1. Ni2CuAl3 [P3m1]: MACE-MPA-0 (machine-learned potential) (remark: without LO-TO splitting) highest Γ-point phonon frequency 333 cm^-1
2. CuMoF6 [R-3]: r2SCAN meta-GGA density of states within about 0.2 eV of the Fermi energy 0.706 states/eV per atom, degree of spin polarisation around EF 100 %, maximum site-projected spin moment 1.349 Bohr magnetons
3. AlCu5 [P2/m]: vdW-DF2 formation energy from the elements -0.08 eV per atom
4. MgPb3S3Se [R3m], +4.5% biaxial strain in the (0001) plane: r2SCAN meta-GGA calculated min. direct gap 0.883 eV
5. CS2 [P42/mnm], +0.75% biaxial strain in the (001) plane: DD-RSH-CAM calculated bandgap 5.95 eV
6. Fr2AsOF5 [I4mm], at 3 GPa: PET-MAD-S 1.6 (machine-learned potential) V/N 19.1 Å3/atom
7. C6H6N2O4S [Cc], at 1.5 GPa: GLLB-SC (remark: doubtful) CBM effective mass 6.55 m0
8. CoIn2 [Fddd]: PET-OMat-S (machine-learned potential) formation energy from the elements 0.01 eV per atom
9. Ba2CoUO6 [Fm-3m]: DFT (PBEsol) V/N 14.1 Å3/atom
10. ordered MgS0.5Te0.5 [Pmc2_1]: HSE06 hybrid DFT calculated min. direct gap 3.082 eV
11. Pb2Sn2HgS5 [Cm]: PET-OMat-S (machine-learned potential) min. optical phonon freq. at Γ (imag. as negative) 24.97 cm^-1
12. Ti2W3Ni [C2], at 8 GPa: HSE06 hybrid DFT density of states within about 0.2 eV of the Fermi energy 0.520 states/eV per atom
13. Cd2RhAl3 [R-3m], at 10 GPa: PET-OMat-S (machine-learned potential) V/N 16.0 Å3/atom
14. SbGaO2S [P4mm]: RPA@r2SCAN (remark: doubtful: it includes the strain energy of another functional's geometry) formation energy from the elements -1.31 eV per atom
15. trinickel tetrasulfide [R-3m]: r2SCAN+rVV10 formation energy from the elements -0.37 eV per atom [experiment: Ni3S4 (Fd-3m): formation enthalpy -301.1 kJ/mol (298.15 K, assessed value in thermochemical tables)]
16. FeNi7 [P-6m2]: DFT (PBEsol) polycrystalline shear modulus in the Voigt-Reuss-Hill approximation 93.90 GPa, polycrystalline Young's modulus (Hill) 247.5 GPa, C11 373.1 GPa, C12 168.0 GPa, C13 137.2 GPa, C33 406.0 GPa
17. MgCd2Zn3Te6 [Pmm2]: DFT (PBEsol) directionally averaged hole effective mass (harmonic mean) 0.227 m0, polycrystalline shear modulus in the Voigt-Reuss-Hill approximation 17.35 GPa, polycrystalline Young's modulus (Hill) 46.06 GPa, Poisson's ratio (Voigt–Reuss–Hill average) 0.327, longitudinal sound speed in the polycrystalline material 3.524 km s⁻¹
18. Ti2TaIr [Ama2]: HSE06 hybrid DFT (remark: doubtful: it includes the strain energy of another functional's geometry) formation energy from the elements -0.64 eV per atom
19. InGaSbAs [Pmm2]: MS-PBEl (remark: doubtful: it includes the strain energy of another functional's geometry) formation energy from the elements -0.17 eV per atom
20. Sc5Rh4Cu [P4/mmm], +3% shear strain between [100] and [001]: vdW-DF-C09 calculated bandgap 0.00 eV
21. NiIn [Cmmm], at 9 GPa: PBEsol+DMFT largest local d moment surviving at long times in the paramagnet 0.035 Bohr magnetons, max. d-shell μ_inst 0.913 Bohr magnetons, effective mass enhancement 1.199
22. Sr2Pt3AuSn4 [P-4m2]: r2SCAN+rVV10 calculated bandgap 0.00 eV
23. BaTiRuO6 [P-31c]: SevenNet-0 (machine-learned potential) transverse wave speed cT in a polycrystalline solid 2.248 km s⁻¹, Debye temperature from elastic constants 304.3 K
24. NpAu2Ge2 [I4/mmm]: PBEsol+SOC (remark: not the ground state) density of states within about 0.2 eV of the Fermi energy 1.542 states/eV per atom, maximum site-projected spin moment 3.502 Bohr magnetons, largest orbital moment magnitude on any atom 3.835 Bohr magnetons